Crystal & Space group & Case & Theory & Remark & Result & experimental value \\
\hline
rutile NiF₂ & - & - & vdW-DF2 & - & spin moment at the Ni site 1.63 μB & ordered moment 2 μB (tetragonal, for Ni, 23 K) \\
tantalum chloride TaCl₅ & C2/m & - & vdW-DF2 & - & calculated band gap E_g 2.5 eV & - \\
potassium copper thorium sulfide K₃Cu₃Th₂S₇ & Cmcm & - & r²SCAN0 & - & lattice parameter a 4.070 Å; b lattice parameter 14.143 Å; c-axis length 24.711 Å & - \\
diopside (CaMgSi₂O₆) & C2/c & - & vdW-DF3-opt2 & - & lattice parameter a 9.782 Å; b lattice parameter 8.894 Å; c-axis length 5.266 Å; interaxial angle β 105.63 deg & a = 9.743, b = 8.923, c = 5.251 Å (on the paper's own axes) \\
Eu₂ZnGe₂OS₆ & P-42₁m & - & rVV10 & in its own antiferromagnetic order & magnetic moment 0.0 μB per atom & - \\
gadolinium silver germanide GdAgGe & P-62m & - & AM05 & - & formation energy -0.7 eV per atom & - \\
NaBO₂ & R-3c & - & r²SCAN+D4 & - & V/N 11 Å3/atom & volume 11.08 Å³/atom (diffraction) \\
molybdenum germanide Mo₅Ge₃ & P6₃/mcm & - & r²SCAN-L & - & spin moment at the Mo site 0.00 μB & - \\
monoclinic NiWO₄ & - & - & HSEsol & the highest polar mode's & TO phonon wavenumber at the Brillouin zone centre 893 cm-1 & - \\
BiTeI & P3m1 & - & vdW-DF-cx & - & V/N 37 Å3/atom & - \\
Mn₂SiO₄ olivine & - & - & PET-OMATPES (a learned potential that was trained on r²SCAN), at its own relaxed structure and not DFT's & - & V/N 12 Å3/atom & volume 11.62 Å³/atom (diffraction) \\
α-FeP₄ & - & - & r2SCAN & - & lattice parameter a 4.613 Å; b lattice parameter 13.634 Å; c-axis length 6.994 Å; interaxial angle β 101.55 deg & - \\
ZnAl₂O₄ spinel & Fd-3m & - & B3LYP & - & calculated band gap E_g 6.2 eV & - \\
Li2SO4·H2O & P21 & - & HSE06 & - & calculated direct band gap 7.58 eV & - \\
LiN3 & C2/m & - & r²SCAN0 & - & formation energy -0.1 eV per atom & formation enthalpy 10.8 kJ/mol, or 0.028 eV/atom (298 K) \\
zinc scandium sulfide ZnSc₂S₄ & Fd-3m & r2SCAN-optimized structure & G0W0@r²SCAN & - & calculated band gap E_g 2.1 eV & band gap 2.1 eV (spinel) \\